First-principles data

Task: estimate the GAM result for a (010)-oriented surface of Mg6SSe5 [C2/m] (film thickness 5.7 Å) (remark: doubtful: the gap is so narrow that the bands may be crossed or inverted).
Answer: calculated energy gap 0.1 eV

Q: What does HSE06 give for AgCo4MnTe5Se3 [Cm]?
A: The calculated energy gap is 0.0 eV.

Q: What does r2SCAN give for Mo2Cr4VTa [P-4m2]?
A: The calculated energy gap is 0.0 eV.

Task: estimate the HSE06 result for IrTa3 [Pm-3n].
Answer: calculated energy gap 0.0 eV
In the lab, it shows a band gap of 0 eV (A15, a metal, no gap).

Q: What does BEEF-vdW give for CuPbF4 [C2/m]?
A: The calculated energy gap is 0.9 eV.

Task: estimate the HSE06 result for the (0001) surface of Fe4CoGa2 [R-3m] (11.6 Å film).
Answer: calculated energy gap 0.0 eV

Q: What does HSE06 give for Rb2WClI5 [I4mm] (remark: doubtful)?
A: The calculated energy gap is 0.4 eV.

Q: What does HSE06 give for a (110)-oriented surface of Cr3W [Fm-3m] (film thickness 8.2 Å)?
A: The calculated energy gap is 0.0 eV.

Task: estimate the HISS result for a (110)-oriented surface of ZnNiY2 [P4/mmm] (film thickness 12.1 Å).
Answer: calculated energy gap 0.0 eV

Q: What does PBEsol give for In2ZnCu2Se4S [Cm]?
A: The calculated energy gap is 0.0 eV.

Task: estimate the rev-vdW-DF2 result for a (100)-oriented surface of Al2Pt2Ba [P4/nmm] (film thickness 8.9 Å).
Answer: calculated energy gap 0.0 eV

Task: estimate the PBEsol result for the (110) surface of FeIr2Rh [Pmm2] (6.5 Å film) (remark: not the ground state).
Answer: calculated energy gap 0.0 eV

Task: estimate the HSE06 result for a (100)-oriented surface of FeRuSi [Cmcm] (film thickness 7.6 Å).
Answer: calculated energy gap 0.0 eV

Task: estimate the HSE06 result for Zn10Ti7ZrHf2 [I4mm].
Answer: calculated energy gap 0.0 eV

Task: estimate the optPBE-vdW result for the (010) surface of Pd2Cu3Ga8 [Cmmm] (6.1 Å film).
Answer: calculated energy gap 0.0 eV

Task: estimate the HISS+SOC result for a (010)-oriented surface of double perovskite TaYSr2O6 (film thickness 5.9 Å).
Answer: calculated energy gap 5.0 eV
Measurements on bulk TaYSr2O6 (P21/c) find an optical gap of 4.7 eV (at room temperature, from the onset of optical absorption).

Task: estimate the HSE06 result for a (11-20)-oriented surface of GaRhLa [P6_3/mmc] (film thickness 4.4 Å).
Answer: calculated energy gap 0.0 eV

Q: What does HSE06 give for a (110)-oriented surface of AgCaSr [C2/m] (film thickness 4.0 Å)?
A: The calculated energy gap is 0.0 eV.

Q: What does HSE06 give for a (001)-oriented film of CaLiAs (≈8 Å thick, Ca → Ba substitution at the outermost Ca sites)?
A: The calculated energy gap is 0.8 eV.

Task: estimate the LDA result for a (100)-oriented surface of ZnCu2Au [I4/mmm] (film thickness 5.6 Å).
Answer: calculated energy gap 0.0 eV

Task: estimate the evGW@r2SCAN result for Mn2LiNa3Br4Cl4 [Pm].
Answer: calculated energy gap 6.6 eV

Task: estimate the HSE06 result for a (110)-oriented surface of ULi4O5 [I4/m] (film thickness 18.9 Å).
Answer: calculated energy gap 4.1 eV

Q: What does r2SCAN give for a (001)-oriented surface of SiSn [P4_322] (4.5-Å-thick slab passivated with hydrogen)?
A: The calculated energy gap is 2.6 eV.

Task: estimate the HSE06 result for Sn2W2Te3S5 [P1].
Answer: calculated energy gap 0.0 eV